First-principles data

- tetragonal Ti2ZrSr3O9 (P4/mmm), (001) in-plane biaxial strain of +2.4%, no out-of-plane cell relaxation: MACE-MPA-0 (machine-learned potential) strain energy 17.39 meV per atom, average in-plane stress (σxx + σyy)/2 (tensile > 0) 8.289 GPa
- KSrCO3F (P-6m2), +3% uniaxial strain along [0001]: PBE+D3(BJ)-ATM (remark: without LO-TO splitting) highest-frequency Γ mode without LO–TO splitting 1406 1/cm
- rhombohedral AlGaO3 (R3c), +2.4% axial strain in the [0001] direction: GGA-PBEsol mean lateral strain ε_lat -0.473 %
- monoclinic Pt2Co4IrPd (P2/m): MACE-MPA-0 (machine-learned potential) formation enthalpy 0.03 eV/atom
- orthorhombic Zr2HfO6 (Immm), pressure: 7.5 GPa: HSE06@PBE theoretical electronic band gap 5.59 eV
- monoclinic SnTiZr2S8 (P2/m), -0.75% axial strain in the [100] direction: PBE+D3(BJ) cell volume per atom 21.0 Å^3/atom
- rhombohedral LaN3O6 (R3m): GGA-PBEsol lattice constant a 10.32 Å, cell parameter along the c axis 4.279 Å, ρ_calc 3.498 g/cc, ⟨dNN⟩ 1.381 Å, smallest first-neighbour distance of oxygen 1.247 Å, maximum distance from O to its first-shell neighbors 1.270 Å
- trigonal Al2SrSi2 (P-3m1): r²SCAN cell volume per atom 22.7 Å^3/atom
- RbLiTa2O6 (P4/mmm): GGA-PBEsol lowest optical phonon frequency at Γ (imaginary shown as negative) -206.2 1/cm, relative permittivity εr (electronic contribution, averaged over directions) 5.567
- orthorhombic AlGa3P4 (Amm2), -2% (001) biaxial strain: PW91 theoretical Eg (direct) 1.564 eV
- Fe3Pt2Ni3 (P-4m2): EAM (force field) cell volume per atom 11.7 Å^3/atom
- monoclinic Li2ZrO3 (C2/c): RPBE theoretical Eg (direct) 3.889 eV [experimental value: smallest direct gap = 5.5 eV (powder, UV-vis diffuse reflectance)]
- ScTaO4 (Cmc21), -1.5% uniaxial strain along [010]: GGA-PBE theoretical Eg (direct) 3.751 eV
- diamond cubic Si (Fd-3m): GW (G0W0@LDA) theoretical Eg (direct) 3.202 eV [experimental value: smallest direct gap = 3.4 eV (diamond, approximate)]
- monoclinic Zr2HfCo6Si6 (C2/m), -0.75% axial strain in the [100] direction: GGA-PBE cell volume per atom 13.4 Å^3/atom
- TiMoN2 (Pmm2): GGA-PBEsol (remark: without LO-TO splitting) highest-frequency Γ mode without LO–TO splitting 629 1/cm
- Be4TiV (F-43m), +0.8% biaxial strain in the (110) plane: GGA-PBEsol ρ_calc 3.582 g/cc, ⟨dNN⟩ 2.339 Å, smallest first-neighbour distance of vanadium 2.598 Å, maximum distance from V to its first-shell neighbors 2.743 Å, strain perpendicular to the (110) plane -0.393 %
- cubic niobium monophosphide (Fm-3m): GGA-PBEsol cell volume per atom 15.8 Å^3/atom
- W2MoO9 (Cmmm): GGA-PBEsol formation enthalpy -2.11 eV/atom
- SnSi3Ge4 (P-43m), -2.25% biaxial strain in the (111) plane: B3PW91 theoretical Eg (direct) 1.179 eV
- LiInSe2 (P-4m2): MACE-MPA-0+D3(BJ) (machine-learned potential) (remark: without LO-TO splitting) highest-frequency Γ mode without LO–TO splitting 390 1/cm
- orthorhombic HfMnTlF7 (Cmcm): PBE+U lattice constant a 6.739 Å, cell parameter along the b axis 11.14 Å, cell parameter along the c axis 8.355 Å
- tetragonal SnTiPb2O6 (I4mm), pressure: 6 GPa: r2SCAN+rVV10 directional harmonic mean hole mass ⟨1/mh*⟩⁻¹ 0.582 m_e
- Sn2C3Si3 (Pm): LDA mean density of states in a window of roughly ±0.2 eV centred on EF 0.259 states/eV per atom
- hexagonal iron platinum (P-6m2), pressure: 8 GPa: GGA-PBEsol lattice constant a 2.666 Å, cell parameter along the c axis 4.247 Å, ρ_calc 15.94 g/cc, ⟨dNN⟩ 2.623 Å, average distance from the Fe site to its 12 nearest neighbors 2.644 Å [experimental value: FePt (tetraferroplatinum, tetragonal, P4/mmm) at ambient pressure: density = 15.16 g/cm³]
- Sc5Ga2N7 (R-3m), +1.5% biaxial strain in the (0001) plane, other dimensions held: PET-OMat-S+D3(BJ) (machine-learned potential) strain energy 7.739 meV per atom, average in-plane stress (σxx + σyy)/2 (tensile > 0) 7.479 GPa
- CdHgCa2S4 (P3m1): GGA-PBE Debye temperature ΘD from the average sound velocity 170.1 K
- LiNbSe3 (R-3c): r²SCAN cell volume per atom 22.6 Å^3/atom
- tetragonal Zr2PbBaO6 (P4/mmm), -4.5% strain along [110], no Poisson relaxation: revPBE effective mass of electrons 0.49 m_e
- VNiI2F (C2/m): GGA-PBEsol cell volume per atom 21.1 Å^3/atom
- rhombohedral YbBaPCl (R3m): MACE-MPA-0+D3(BJ) (machine-learned potential) cell volume per atom 29.4 Å^3/atom
- orthorhombic In2Sc2YN5 (Immm), -0.8% (001) biaxial strain: GGA-PBE (remark: doubtful) effective mass of electrons 0.33 m_e